B3LYP gives tetragonal zircon BiVO<sub>4</sub> a single-crystal elastic constant C33 of 276 GPa, a single-crystal elastic constant C44 of 37.9 GPa and a single-crystal elastic constant C66 of 12.4 GPa.
PBE+D3 predicts that UAs<sub>2</sub> (space group P4/nmm) (remark: in its own antiferromagnetic order) has a magnetization M of 0.00 μB per atom.
When Ba3Zr2S7 (P42/mnm) is measured, the volume is 26.32 Å³/atom (153 K, diffraction). revTPSS predicts that Ba3Zr2S7 (space group P42/mnm) has a mean atomic volume of 26.8 Å3/atom.
As measured, B4C (R-3m) has a shear modulus of 186.5 GPa (rhombohedral, 298 K), a Young's modulus of 450 GPa and a Poisson's ratio of 0.21 (reinforcement particles). rVV10 predicts that rhombohedral B4C (space group R-3m) has an isotropic modulus of rigidity of 182 GPa, an isotropic Young's modulus of 429 GPa, a Poisson's ratio (polycrystalline average) of 0.182, a single-crystal elastic constant C11 of 501 GPa, a single-crystal elastic constant C12 of 105 GPa and a single-crystal elastic constant C13 of 71.1 GPa.